Calculated properties

Compound  Symmetry  System  Theory  Remark  Result  experimental value
hexagonal InBN2  P-62m  -  r²SCAN+rVV10  doubtful  hole mass (harmonic mean over directions) 0.696 m_e  -
anduoite (RuAs2)  -  +3% biaxial strain parallel to (001), zero out-of-plane strain  DFT-r2SCAN  -  mean electron mass 0.76 m_e  -
trigonal NbMoN2  P-3m1  -  PET-OMAD-S (machine-learned potential)  -  elastic constant C44 254.6 GPa  -
rock-salt CsCl  -  -  DFT (LDA)  -  static permittivity 5.5  CsCl (Pm-3m): static permittivity 7.2